First-principles data

Ba3Ho2P4S16 (Pbcn); r²SCAN0; enthalpy of formation -1.5 eV atom⁻¹
Cr7C3 (Pnma); DFT-PBEsol; total magnetic moment per atom 0.0 μB/atom
TbInO3 (P63cm), on the r2SCAN structure; DD-RSH-CAM (remark: 4f levels left out); calculated band-gap energy 4.7 eV
cubic Ba2EuSbO6 (Fm-3m); DFT-HSE06; enthalpy of formation -2.6 eV atom⁻¹
trigonal Rb2ZrF6 (rubidium hexafluorozirconate) (P-3m1); r²SCANh; volume per atom 17 Å³ per atom; vs measured: volume 17.60 Å³/atom (diffraction)
olivine-type cadmium orthogermanate; RPBE; calculated band-gap energy 1.1 eV; vs measured: band gap 3.15 eV (powder, photoelectrolysis spectra)
monoclinic Ba2ZnSi2O7 (C2/c); HSEsol; calculated band-gap energy 5.9 eV
bismuthinite (Bi2S3) (Pnma); B3LYP (remark: from a calculation that gave no moduli); C11 9.4 GPa; C12 5.1 GPa; C13 8.4 GPa; C33 34.1 GPa; C44 18.7 GPa; C66 -5.2 GPa
rock-salt lithium chloride (Fm-3m); PBE0; highest Γ-point phonon frequency including LO-TO splitting 397 1/cm; Γ-point LO phonon wavenumber 397 1/cm; vs measured: zone-centre LO phonon 398 cm⁻¹ (derived from TO frequency and measured dielectric constants, Lyddane-Sachs-Teller relation)
Na2Ti2As2O (I4/mmm); SCAN; a 4.053 Å; lattice parameter c 15.138 Å; vs measured: a = 4.07, c = 15.288 Å (anti-K2NiF4 type)
cubic Cu (copper) (Fm-3m); BLYP; a 3.702 Å; vs measured: a = 3.62 Å (293 K)
orthorhombic Ba3GeS5 (Pnma); DFT-r2SCAN; a 12.113 Å; b-axis length 9.599 Å; vs measured: a = 12.053, b = 9.55, c = 8.598 Å (296 K, diffraction, on the paper's own axes)